* molybdenum(VI) sulfide (MoS$_3$) (space group P4/ncc, #130): DFT-LDA (remark: doubtful: it includes the strain energy of another functional's geometry) E$_f$ -0.5 eV/atom; vs experimental value: MoS3 (phase not stated): formation enthalpy -61.2 kcal/mol (298 K)
* BaCuPF (space group P4/nmm, #129): r2SCAN meta-GGA volume 19 Å³/atom
* TiGeS2Se2 (space group C2/m), on the lattice of SiGeS2Se2: rVV10 (remark: without LO-TO splitting) highest Γ-point phonon frequency 352 1/cm
* triclinic BeAg2SnTe3Se (space group P1, No. 1): PBE0 computed minimum direct band gap 1.936 eV
* Fr$_3$CsBr$_4$Cl$_4$ (space group Amm2, #38): PET-MAD-S 1.6 (machine-learned potential) E$_f$ -1.6 eV/atom
* A-type Y2O3 (space group P-3m1): r2SCAN+D3(BJ) (remark: without LO-TO splitting) highest Γ-point phonon frequency 509 1/cm; vs experimental value: Y2O3 (Ia-3): highest zone-centre phonon 592 cm⁻¹ (powder, Raman)
* LuCo$_2$Ge$_2$ (space group Fmmm, #69): LAK computed energy band gap 0.0 eV
* Mn2CoZn (space group P4mm): DFT (PBEsol) (remark: doubtful) computed energy band gap 0.0 eV
* calcium titanium trioxide (CaTiO$_3$) (space group R3c, #161): r2SCAN meta-GGA direction-averaged lattice contribution to the thermal conductivity at 300 K 4.606 W/m-K, κ$_{lat}$ ⊥ c at 300 K 4.344 W/m-K, c-axis lattice thermal conductivity at 300 K 5.131 W/m-K, mean κ$_{lat}$ of the monoisotopic crystal at T = 300 K 4.621 W/m-K; vs experimental value: CaTiO3 (Pnma): thermal conductivity 0.0439 W/(cm K) (335.2 K), thermal conductivity 4.7 W/(m K) (298 K)
* AuAl (space group P6$_3$/mmc, #194), fixed AuSn cell: LDA (VWN) N(E) within ~0.2 eV of E$_F$ 0.537 states/eV per atom, ⟨v$_F$⟩ 8.178 10⁵ m/s
* Hg6MgS2Se5 (space group R3m): DFT (PBEsol) computed energy band gap 0.0 eV
* PtSnSeS$_2$ (space group C2/m, #12), (010)-plane biaxial strain: -2.25%: DFT-LDA (remark: doubtful: the step to a band edge, which was taken from another method's bands, may not hold here) computed energy band gap 0.9 eV
* ScTaN2O (space group Fmm2): B3PW91 computed energy band gap 2.9 eV
* Sc2GeSe4 (space group Fd-3m): PET-MAD-S 1.6 (machine-learned potential) E$_f$ -1.4 eV/atom
* Ru3PdAl4 (space group Im-3m): r2SCAN meta-GGA volume 13 Å³/atom
* Li6SbAs (space group P4/mmm): HSE06 hybrid DFT computed energy band gap 1.4 eV